crystal, space group, case, expt., theory, remark, result
Si3C, P-4m2, "point defect V_C⁰, 32-atom supercell, Si-rich conditions", -, r²SCAN, doubtful: it includes the strain energy of another functional's geometry, E_f 2.64 eV
Y2O3, R-3c, "(0001) face, 12.5 Å thick film", -, PBEsol, -, ionisation energy 3.44 eV
AlCl3, -, "point defect Ge_Al in a sheet, 25% Ge-doped", -, PBEsol, -, total magnetic moment per cell 1 μB; largest local magnetic moment (spin contribution) 0.263 μB
Sr2PdO3, Immm, "(010) face, 7.9 Å thick film", -, r²SCAN, -, E_vac − E_CBM 3.02 eV
HfZrSi2O8, C222, -, -, PBE, -, bulk modulus 190 GPa
zinc-blende BP, F-43m, "(110) surface, 16.0 Å film", -, r²SCAN, -, E_vac − E_CBM 5.05 eV
ordered Sn0.5Ge0.5Se2, P2/m, "atomically thin sheet, 1-layer-thick film", -, rev-vdW-DF2, -, formation energy from the elements -0.14 eV atom⁻¹
W3S5Se, Cm, "atomically thin sheet, 1-layer-thick film", -, LDA, doubtful, E_vac − E_CBM 3.80 eV
SnGeO4, I41md, "Sb substituting for Sn, 16.7% Sb", -, PBE, -, lattice constant a 6.632 angstrom; c-axis length 6.186 angstrom; ⟨d⟩ from the doped site to its 6 NNs 2.040 angstrom; relative change in volume per atom 1.071 %
NbWS4, P-6m2, -, -, PBE+D3(BJ), "doubtful: the average over energy may be far from the value at the Fermi level itself, and can even change the other way", DOS within ~0.4 eV of EF 0.360 states/eV per atom
Al2CO, P-6m2, "(11-20) face, 10.4 Å thick film", -, r²SCAN, -, ionisation energy 5.42 eV
HfTiO4, C2, "F substituting for O (next to 1 Hf and 2 Ti), 5% F", -, PBEsol, -, lattice constant a 5.531 angstrom; length of lattice vector b 5.533 angstrom; c-axis length 5.707 angstrom; ⟨d⟩ from the doped site to its 3 NNs 2.198 angstrom; relative change in volume per atom 0.362 %
TaSe2, -, "point defect Sb_Ta in a sheet, 25% Sb-doped", -, revPBE, doubtful, electron work function 5.45 eV
CuSnO2, I4mm, "(100) face, 3.8 Å thick film", -, PBEsol, -, magnetic moment 0.00 μ_B/atom
CoAlO3, R-3, "(0001) face, 4.3 Å thick film", -, PBEsol, -, ionisation energy 3.89 eV
RuPdSi4, R-3m, "point defect V_Si⁰ (4-fold site), 24-atom supercell, referenced to the pure elements", -, r²SCAN, -, E_f 0.88 eV
TiNbSi2, Immm, "(010) face, 9.1 Å thick film", -, PBE, -, calculated electronic band gap 0.00 eV
Cd3ZnSe2Te2, P3m1, "point defect Ga_Zn, 1 of 4 replaced", -, PBE, "doubtful: the moment doesn't fit the electron count, so bands are partly filled on this k-mesh", total magnetic moment per cell 0.667 μB; largest local magnetic moment (spin contribution) 0.122 μB
BaCaF2Cl2, P4mm, "O substituting for F, 1 in 8", -, LDA, -, total magnetic moment per cell 1 μB; largest local magnetic moment (spin contribution) 0.629 μB
La2O2Se, P-3m1, "point defect V_Se⁰, supercell size: 30 atoms", -, HSEsol, -, calculated largest Eg near the Fermi energy 2.357 eV; calculated E_gap (HOMO-LUMO) 0.576 eV
Hf3Nb2CN4, R-3m, "point defect V_N⁰ (next to 3 Hf and 3 Nb), 40-atom supercell, referenced to the pure elements", -, PBEsol, doubtful, E_f 2.21 eV
WTi3C4, R-3m, "vanadium on the titanium site (site 1 of 2), 16.7% V-doped", -, PBEsol, -, DOS within ~0.4 eV of EF 0.340 states/eV per atom
CoNiCu, I4mm, "(100) face, 3.7 Å thick film", -, r²SCAN, -, magnetic moment 0.88 μ_B/atom
CrF3, R-3c, "point defect Zn_Cr, 12.5% Zn-doped", -, PBEsol, -, lattice constant a 4.921 angstrom; c-axis length 13.24 angstrom; ⟨d⟩ from the doped site to its 6 NNs 2.002 angstrom; relative change in volume per atom 0.698 %
ordered In0.5Ga0.5N, P-4m2, "point defect V_In⁰, 32-atom supercell, referenced to the pure elements", -, PBE, -, E_f 5.43 eV
KMg3ZnAsO3, Amm2, -, -, PBE, -, effective mass of electrons 0.13 m0
Ga2AlPAs2, I-4m2, "(100) face, 5.9 Å thick film", -, PBE+D3, doubtful: it includes the strain energy of another functional's geometry, surface formation energy 0.90 J/m^2
BiSbSeTe2, -, atomically thin sheet, -, PW91, -, ionisation energy 5.25 eV
ordered Sn0.5Ge0.5, P6_3/mmc, -, -, PBEsol, -, lattice constant a 3.863 angstrom; c-axis length 7.230 angstrom; density 6.801 g/cm^3; average nearest-neighbor distance 2.871 angstrom; shortest interatomic contact 2.871 angstrom
ilmenite-type MgSnO3, -, "(11-20) face, 7.9 Å thick film", -, MACE-MPA-0+D3(BJ) (machine-learned potential), -, surface formation energy 1.83 J/m^2
B20 NiSi, P2_13, -, NiSi (Pnma): volume 12.10 Å³/atom (diffraction), PBE, -, cell volume per atom 11.5 Å³ per atom
ordered In0.5Al0.5N, R3m, "point defect Pb_Al, 1 of 7 replaced", -, PBE+D3(BJ), doubtful, total magnetic moment per cell 0.926 μB